DFT results

- KCsCl2 (R-3m), at 2 GPa: DFT-PBEsol a-axis lattice constant 4.460 Å, lattice constant c 22.44 Å, volumetric mass density 3.131 g cm⁻³, mean NN distance 3.123 Å, minimum distance from Cs to its nearest neighbors 3.314 Å, d_max from Cs to its first coordination shell 3.314 Å
- WMo7N8 (Cm): SevenNet-0 (machine-learned potential) lowest optical phonon frequency at Γ (imaginary shown as negative) 67.76 cm-1
- TiSe2O6 (P2_1/c), -0.8% (001) biaxial strain: DFT-PBEsol V/N 14.0 Å3/atom [experimental value: unstrained TiSe2O6 (P21/c): volume 13.75 Å³/atom (diffraction)]
- SnSiO4 (Cmmm), +1% (001) biaxial strain: DFT-PBEsol d_max from Si to its first coordination shell 1.863 Å, lattice strain Δd/d_0 of the (001) planes -0.646 %
- Fe4RbBaAs4 (Cmmm), without spin polarization: DFT-PBE total density of states (TDOS) at E_F 0.864 states/eV per atom, energy difference E − E(FM start) 4.49 meV per Fe atom
- PtTiSSe3 (P3m1): r2SCAN+rVV10 (remark: doubtful) D(E) averaged from about 0.2 eV below to about 0.2 eV above E_F 0.199 states/eV per atom
- PtSnHf2S8 (P2/m), uniaxial strain ∥ [100]: -0.8%: PBE+D3(BJ) a-axis lattice constant 6.183 Å, length of lattice vector b 3.611 Å, lattice constant c 11.23 Å, volumetric mass density 6.140 g cm⁻³, mean NN distance 2.475 Å, minimum distance from Hf to its nearest neighbors 2.521 Å
- Al4P3As (Pm), +1.5% biaxial strain in the (100) plane: DFT-PBEsol hole conductivity effective mass (directional harmonic mean) 0.321 m_e, strain energy E_s 4.584 meV atom⁻¹, mean in-plane stress σ_∥ (positive = tensile) 2.347 GPa
- TiRuP (P-62m): revPBE V/N 14.0 Å3/atom
- AlGaAsSb (R3m): PET-MAD-S 1.6 (machine-learned potential) lowest optical phonon frequency at Γ (imaginary shown as negative) 60.27 cm-1
- Nb5TiC3N3 (Cm), -0.8% (010) biaxial strain: DFT-r2SCAN D(E) averaged from about 0.4 eV below to about 0.4 eV above E_F 0.370 states/eV per atom
- ZrSrBaGeO6 (F-43m), lattice fixed to that of BaSrZrSnO6: DFT-r2SCAN m_e* 0.42 m_e